Simulation summary

Mg2 Ni1 (space group I4/mcm, #140); LDA; formation enthalpy: -0.2 eV per atom; vs observed: Mg2 Ni1 (P6222): formation enthalpy -51.9 kJ/mol
As1 Ga1 In1 Sb1 (space group Cm, #8); GGA-PBEsol; V/N: 28 Å³ per atom
Ti3NbN4 (space group I4/mmm); GGA-PBE; formation enthalpy: -1.6 eV per atom
ZnO (space group P42/mnm), (100) surface, 5.5 Å film; GGA-PBEsol; electron affinity (EA): 4.0 eV; vs observed: ZnO (wurtzite, P63mc): electron affinity 4.35 eV
WZ InP, (10-10)-oriented surface, 3.6 Å film; GGA-PBE; ionization potential (IP): 5.3 eV; vs observed: InP (F-43m): ionisation energy 5.85 eV
Ge1 Si2 (space group P3m1, #156), (11-20)-oriented surface, 3.9 Å film, hydrogen-capped; GGA-PBEsol; z_max − z_min of the non-H nuclei in the slab: 1.948 angstrom; shortest distance between non-H atoms: 2.342 angstrom
Ni1 Pd1 (space group R-3m, #166), (11-20)-oriented surface, 4.0 Å film; MACE-MPA-0 (machine-learned potential); specific surface energy: 1.7 J/m²
Fe2CoAl (space group P4/mmm); EAM (force field) (remark: doubtful: it relaxed to a cell whose proportions differ from the given one's by over 8%); V/N: 12 Å³ per atom
Hf1 O8 Sn3 (space group C2/m, #12), substitutional N impurity at the O site (N_O) (site 3 of 3), 1 in 16; LDA; computed largest Eg near the Fermi energy: 1.410 eV; computed energy gap between occupied and unoccupied states: 0.590 eV
Sc2GaN3 (space group Cmc21); GGA-PBEsol (remark: doubtful); mean clamped-ion dielectric constant: 7.321; long-wavelength refractive index n∞ averaged over polarisation directions: 2.706
Al1 Mo1 Nb1 (space group P3m1, #156), (11-20)-oriented surface, 6.8 Å film; GGA-PBEsol; specific surface energy: 2.4 J/m²
Pd4As3PBr4 (space group P1); LAK (remark: doubtful: it includes the strain energy of another functional's geometry); formation enthalpy: -0.3 eV per atom
Al3 N4 Y1 (space group R-3m, #166); PET-OMAD-S+D3(BJ) (machine-learned potential); V/N: 10 Å³ per atom
ScInAlN3 (space group P3m1), (11-20) surface, 6.3 Å film; PW91; electron affinity (EA): 4.2 eV
Br2 Cs3 H1 (space group P-6m2, #187), (11-20)-oriented surface, 7.3 Å film; PBE+D3; electron affinity (EA): 0.4 eV
hexagonal CsMgCl3, (11-20)-oriented surface, 14.9 Å film; GGA-PBEsol; electron affinity (EA): 1.7 eV
Fe1 H1 Se2 (space group Pnnm, #58), substitutional Mg impurity at the Fe site (Mg_Fe), under +0.8% of biaxial strain in the (001) plane (on the ordered crystal's own axes), 12.5% Mg; GGA-PBEsol; total spin magnetic moment of the cell: 6.519 Bohr magnetons; largest atomic spin magnetic moment: 0.863 Bohr magnetons
As2 Te3, substitutional S impurity at the As site (S_As) (3-fold site) in a sheet, 12.5% S; GGA-PBE (remark: doubtful); vacuum work function: 4.5 eV
Al1 As1 Ga2 P2 (space group P3m1, #156), substitutional Si impurity at the As site (Si_As), 1 in 4; r2SCAN0 (remark: doubtful); computed largest Eg near the Fermi energy: 1.552 eV; total spin magnetic moment of the cell: 0.000 Bohr magnetons; largest atomic spin magnetic moment: 0.000 Bohr magnetons
Se (space group C2, #5); PBEsol+D3(BJ) (remark: doubtful: it relaxed to a cell whose proportions differ from the given one's by over 8%); computed energy gap: 0.1 eV; vs observed: Se (P3121): band gap 1.85 eV
Ag1 Zn2 (space group P6_3/mmc, #194), (10-10)-oriented surface, 13.1 Å film; r²SCAN; average distance from each atom to its closest neighbor: 2.588 angstrom; slab thickness between the outermost nuclei: 12.06 angstrom; separation of the closest pair of atoms: 2.400 angstrom
wurtzite BP, (10-10)-oriented surface, 5.5 Å film; LDA; ionization potential (IP): 5.7 eV
Bi2 Mn1 Te4 (space group R-3m, #166), freestanding sheet, 2 layers; rSCAN; largest atomic spin magnetic moment: 4.332 Bohr magnetons
Co1 Cu1 Hf2 (space group P4/mmm, #123), neutral Hf antisite on the Co site (Hf_Co), 32-atom cell, from the pure elements; r²SCAN (remark: doubtful: it includes the strain energy of another functional's geometry); defect formation enthalpy ΔHf: 1.4 eV